Simulation summary

BaTaBiO6 in P312, trigonal was studied in PET-MAD-S 1.6+D3(BJ) (machine-learned potential) (remark: without LO-TO splitting), where its highest zone-center phonon frequency equals 715 cm⁻¹.

D022 VPt3 in I4/mmm (+1.5% uniaxial strain along [110]) was studied in MEAM (force field) (remark: without LO-TO splitting), where its highest zone-center phonon frequency equals 349 cm⁻¹.

Within r²SCAN+D4, CsNaPH in P3m1, trigonal (remark: without LO-TO splitting) is found to have a highest zone-center phonon frequency of 2241 cm⁻¹.

Within DFT-PBEsol, Ni2Ga2Sn in P-3m1, trigonal ((0001) biaxial strain, ε∥ = -4.5%, ε⊥ = 0) (remark: without LO-TO splitting) is found to have a highest zone-center phonon frequency of 288 cm⁻¹.

Within PET-OMat-S (machine-learned potential), TaW2MoSi8 in Cmmm, orthorhombic (remark: without LO-TO splitting) is found to have a highest zone-center phonon frequency of 417 cm⁻¹.

Within EAM (force field), Mg2NiAu in Fm-3m, cubic (remark: without LO-TO splitting) is found to have a highest zone-center phonon frequency of 280 cm⁻¹.

TaRu2 in Cmmm, orthorhombic was studied in DFT-r2SCAN (remark: without LO-TO splitting), where its highest zone-center phonon frequency equals 224 cm⁻¹.

ZrCu2Ga in P4/mmm, tetragonal was studied in PET-OMAD-S (machine-learned potential) (remark: without LO-TO splitting), where its highest zone-center phonon frequency equals 227 cm⁻¹.

Within PET-OMAD-S (machine-learned potential), Au2AgZn in Cmmm (remark: without LO-TO splitting) is found to have a highest zone-center phonon frequency of 188 cm⁻¹.

ordered In0.75Ga0.25 in Pm-3m, cubic (keeping the Mg3Ga lattice) was studied in optPBE-vdW (remark: without LO-TO splitting), where its highest zone-center phonon frequency equals 168 cm⁻¹.

Ba2Cd6BiSb in Amm2, orthorhombic was studied in DFT-r2SCAN (remark: without LO-TO splitting), where its highest zone-center phonon frequency equals 153 cm⁻¹.

Within MACE-MPA-0 (machine-learned potential), Cd3Cu2ZnO6 in C2, monoclinic (remark: without LO-TO splitting) is found to have a highest zone-center phonon frequency of 541 cm⁻¹.

Within DFT-r2SCAN, Mg2HgZn2Se5 in R3m (remark: without LO-TO splitting) is found to have a highest zone-center phonon frequency of 325 cm⁻¹.

Within DFT-r2SCAN, LaCo2In2B in P4/mmm, tetragonal (remark: without LO-TO splitting) is found to have a highest zone-center phonon frequency of 431 cm⁻¹.

CaLa2Zn3 in P4/mmm was studied in DFT-PBEsol (remark: without LO-TO splitting), where its highest zone-center phonon frequency equals 170 cm⁻¹.

Ti2SnS5Se in P3m1 was studied in r²SCAN+rVV10 (remark: without LO-TO splitting), where its highest zone-center phonon frequency equals 383 cm⁻¹.

Within DFT-r2SCAN, CaAl2Ge2O8 in P-3, trigonal (remark: without LO-TO splitting) is found to have a highest zone-center phonon frequency of 1080 cm⁻¹.

Ta4RuCo in I422, tetragonal was studied in DFT-r2SCAN (remark: without LO-TO splitting), where its highest zone-center phonon frequency equals 308 cm⁻¹.

Within DFT-r2SCAN, rock-salt YN in Fm-3m, cubic (remark: without LO-TO splitting) is found to have a highest zone-center phonon frequency of 200 cm⁻¹.

Na2InPS4 in I-42m was studied in DFT-r2SCAN (remark: without LO-TO splitting), where its highest zone-center phonon frequency equals 527 cm⁻¹.

InB3N4 in P-4m2, tetragonal was studied in DFT-r2SCAN (remark: without LO-TO splitting), where its highest zone-center phonon frequency equals 1103 cm⁻¹.

Pt2Te in P6_3/mmc, hexagonal was studied in CHGNet 0.3.0 (machine-learned potential) (remark: without LO-TO splitting), where its highest zone-center phonon frequency equals 163 cm⁻¹.

Within DFT-PBEsol, FeSb2 in I4/mcm (remark: without LO-TO splitting) is found to have a highest zone-center phonon frequency of 162 cm⁻¹. Experiment gives FeSb2 (orthorhombic Pnnm) a highest zone-centre phonon of 269.1 cm⁻¹ (single crystal, 295 K, infrared reflectance).

HfTaIn4 in P4/mmm (+1% biaxial strain in the (001) plane) was studied in DFT-HSE06 (remark: without LO-TO splitting), where its highest zone-center phonon frequency equals 167 cm⁻¹.